Computed values

* Cs3Ag2Cl3Br2 in Fmmm: hybrid DFT (HSE06) calculated largest E_g near the Fermi energy 3.007 eV, calculated HOMO-LUMO gap 3.007 eV
* monoclinic Ga₂S₃ in No. 9: HISS calculated largest E_g near the Fermi energy 3.491 eV, calculated HOMO-LUMO gap 3.491 eV [observed: optical gap = 3.44 eV (α, monoclinic)]
* As₂Se₃ in No. 12, B at the As position (6-fold site), 1 in 12: HSEsol calculated largest E_g near the Fermi energy 1.313 eV, calculated HOMO-LUMO gap 1.313 eV [observed: undoped As2Se3 (amorphous): optical gap = 1.8 eV (bulk glass)]
* clinoenstatite-type GeMgO₃, Ru at the Ge position, 1 in 8: DFT (r2SCAN) (remark: doubtful) calculated largest E_g near the Fermi energy 1.311 eV [observed: undoped GeMgO3 (Pbca): optical gap = 5.68 eV (polycrystal, 295 K, diffuse reflectance)]
* IrK₄O₄ in No. 12: HISS calculated largest E_g near the Fermi energy 3.197 eV, calculated HOMO-LUMO gap 3.197 eV, largest atomic spin magnetic moment 1.528 Bohr magnetons
* triclinic CaGe₂O₅, Se at the O position (site 3 of 5), 10% Se: AM05 calculated largest E_g near the Fermi energy 1.824 eV, calculated HOMO-LUMO gap 1.824 eV
* AgBrHgS in No. 51, Au at the Hg position (site 1 of 2), 12.5% Au: OFR2 calculated largest E_g near the Fermi energy 1.227 eV, calculated HOMO-LUMO gap 0.000 eV
* trigonal LiNbO₃: PBE0-1/3 calculated largest E_g near the Fermi energy 6.707 eV, calculated HOMO-LUMO gap 6.707 eV [observed: band gap = 4.2 eV (trigonal, single crystal)]
* Ba₂BiInSe₅ in No. 36, Ti at the Bi position, 16.7% Ti: DD-r2SCANH calculated largest E_g near the Fermi energy 1.812 eV, calculated HOMO-LUMO gap 1.812 eV, net spin magnetic moment per cell 1 Bohr magnetons, largest atomic spin magnetic moment 0.908 Bohr magnetons [observed: undoped Ba2BiInSe5 (Cmc21): optical gap = 1.4 eV (powder, 298 K, diffuse reflectance)]
* alpha-PbO2 in Pbcn, Cr substituting for Pb, 1 in 8: HISS calculated largest E_g near the Fermi energy 1.130 eV, calculated HOMO-LUMO gap 0.612 eV [observed: undoped PbO2 (β, P42/mnm): optical gap = 1.7 eV]
* AgAlCd₂O₄ in No. 121, Bi at the Cd position, 1 in 8: hybrid DFT (HSE06) calculated largest E_g near the Fermi energy 1.918 eV, calculated HOMO-LUMO gap 0.000 eV
* AgGaSTe in No. 9, In at the Ga position, 1 in 8: hybrid DFT (HSE06) calculated largest E_g near the Fermi energy 1.508 eV, calculated HOMO-LUMO gap 1.508 eV
* Ca8N4Se in I-4m2, neutral Ca interstitial, 26-atom cell: DFT (r2SCAN) calculated largest E_g near the Fermi energy 0.352 eV, calculated HOMO-LUMO gap 0.000 eV
* Cl₆Cs₂KRh in No. 225, neutral Cs on the K site, 40-atom cell: vdW-DF3-opt1 calculated largest E_g near the Fermi energy 1.526 eV, calculated HOMO-LUMO gap 1.526 eV
* RbAgPtF6 in P312, O substituting for F, 16.7% O: vdW-DF-cx calculated largest E_g near the Fermi energy 1.280 eV, calculated HOMO-LUMO gap 0.150 eV
* wurtzite InP, Bi at the In position, 1 in 24: evGW0@r2SCAN calculated largest E_g near the Fermi energy 0.898 eV, calculated HOMO-LUMO gap 0.898 eV [observed: InP (P63mc): band gap = 1.42 eV (nanostructure, 300 K, photoluminescence)]